First-principles data

[AM05] sodium alanate in P42/nmc: m_e* = 0.69 m_e
[PBE] nickel: density of states within about 0.2 eV of the Fermi energy = 1.586 states/eV per atom, mean Fermi velocity ⟨v_F⟩ = 2.943 10⁵ m/s, spin polarisation of the electronic states near the Fermi level = -78.59 %, largest local spin magnetic moment μ_spin = 0.664 μB; vs measured: ordered moment 0.62 μB (for Ni, neutron scattering)
[GFN1-xTB (tight binding)] wurtzite SiGe in P63mc, -2.4% biaxial (0001) strain at constant perpendicular cell length: theoretical E_g^dir = 1.345 eV
[HSE06@PBE] Sr3Hf2SnO9 in P-3m1: theoretical bandgap = 6.1 eV
[PBEsol] ScYSi2O7 in C2, on the lattice of ScInSi2O7 (remark: doubtful): harmonic mean of the directional hole effective masses = 2.908 m_e
[LDA] InBN2 in P-6m2: mean atomic volume = 14 Å³/atom
[HSE06@PBE] rutile HfO2 in P42/mnm, +1.2% biaxial strain in the (001) plane: theoretical E_g^dir = 5.656 eV; vs measured: unstrained HfO2 (monoclinic, P21/c): smallest direct gap 5.61 eV (powder, 300 K, diffuse reflectance)
[PBEsol] CaPbHf2O6 in P4/mmm: formation energy = -3.0 eV per atom
[SevenNet-l3i5 (machine-learned potential)] spinel cobalt(II,III) oxide, (111)-plane biaxial strain: -0.75% (remark: not the ground state): strain energy per atom = 0.885 meV per atom, mean in-plane stress (negative in compression) = -1.973 GPa
[PET-OMAD-S (machine-learned potential)] GaInN2 in Cm, (010)-plane biaxial strain: +2.4%: strain energy per atom = 13.62 meV per atom, mean in-plane stress (negative in compression) = 6.729 GPa
[r2SCAN] HfZr2Ta5Si4 in Cmm2: density of states within about 0.4 eV of the Fermi energy = 0.528 states/eV per atom
[PBE] AlNb6SiC4 in P-6m2: density of states within about 0.4 eV of the Fermi energy = 0.373 states/eV per atom
[PBEsol] half-Heusler PdScSb in F-43m (remark: without LO-TO splitting): highest Γ-point phonon frequency = 218 cm⁻¹
[PET-OMat-S (machine-learned potential)] Ti2HfN3 in P-3m1, [0001] axis strained uniaxially by -1%: mean atomic volume = 10 Å³/atom
[mBJ] ZnMgGe2O6 in R3: m_e* = 0.38 m_e
[r2SCAN] Mg4CuP3 in P-6m2, at 1 GPa: unit-cell parameter a = 4.466 Å, unit cell dimension c = 8.517 Å, density = 2.863 g/cm3, mean nearest-neighbour distance = 2.522 Å, average first-shell bond length around the Mg site = 2.866 Å
[PBE+D3(BJ)] AlB3N4 in Imm2: unit-cell parameter a = 2.638 Å, lattice parameter b = 13.25 Å, unit cell dimension c = 4.705 Å, density = 2.330 g/cm3, mean nearest-neighbour distance = 1.499 Å, minimum first-shell distance around B = 1.366 Å
[HSE03] Hf2SrBaO6 in Fm-3m: theoretical E_g^dir = 4.932 eV
[PBEsol] VHfO4 in Cm: average first-shell bond length around the V site = 1.935 Å
[PBEsol] La2PbSnO6 in R-3, -1% biaxial strain in the (0001) plane: mean atomic volume = 16 Å³/atom
[PET-OMAD-S (machine-learned potential)] cubic MoPbO3, at 4 GPa (remark: without LO-TO splitting): highest Γ-point phonon frequency = 594 cm⁻¹
[PBEsol] CuAuO in Cmme: Hill shear modulus = 3.68 GPa, isotropic Young's modulus in the Voigt–Reuss–Hill (VRH) scheme = 10.93 GPa, ν (Hill average) = 0.485, longitudinal wave velocity of the polycrystalline aggregate = 3.497 km s⁻¹, transverse acoustic velocity v_T in polycrystalline form = 0.597 km s⁻¹, Debye temperature Θ_D from the average sound velocity = 82.73 K
[PBE] BaSr2Pb3O9 in P-3m1: density = 7.434 g/cm3, mean nearest-neighbour distance = 2.297 Å, unit-cell parameter a = 6.093 Å, unit cell dimension c = 7.491 Å, average Pb-site bond length (6 nearest neighbors) = 2.159 Å
[HSE06@PBE] 4H-silicon carbide in P63mc, (0001)-plane biaxial strain: +4.5%: theoretical E_g^dir = 4.071 eV; vs measured: unstrained SiC (cubic, F-43m): smallest direct gap 6.0 eV (300 K)
[r2SCAN] Rh2CdO4 in Fd-3m: density = 7.412 g/cm3, mean nearest-neighbour distance = 2.075 Å, unit-cell parameter a = 8.815 Å, average Cd-site bond length (4 nearest neighbors) = 2.186 Å; vs measured: a = 8.722 Å (powder, experimental value quoted from earlier work)
[PET-OMat-S (machine-learned potential)] yttrium palladium borocarbide in I4/mmm: mean atomic volume = 13 Å³/atom
[LDA] SnCdCu2O4 in P-3m1, (0001)-plane biaxial strain: +0.75%: net spin moment = 0.1 μB/atom
[PBE] NbAl2 in Fm-3m (remark: doubtful): mean Fermi velocity ⟨v_F⟩ = 3.735 10⁵ m/s
[r2SCAN+rVV10] Sc3GaO6 in R3 (remark: doubtful): harmonic mean of the directional hole effective masses = 1.591 m_e
[r2SCAN] RuTiCN in R3m: formation energy = -0.6 eV per atom
[PET-OMAD-S (machine-learned potential)] HfNbCN in P3m1: mean atomic volume = 12 Å³/atom
[PBEsol] FeCrAs2 in P-3m1: density = 7.434 g/cm3, mean nearest-neighbour distance = 2.413 Å, unit-cell parameter a = 3.592 Å, unit cell dimension c = 5.152 Å, average As-site bond length (6 nearest neighbors) = 2.443 Å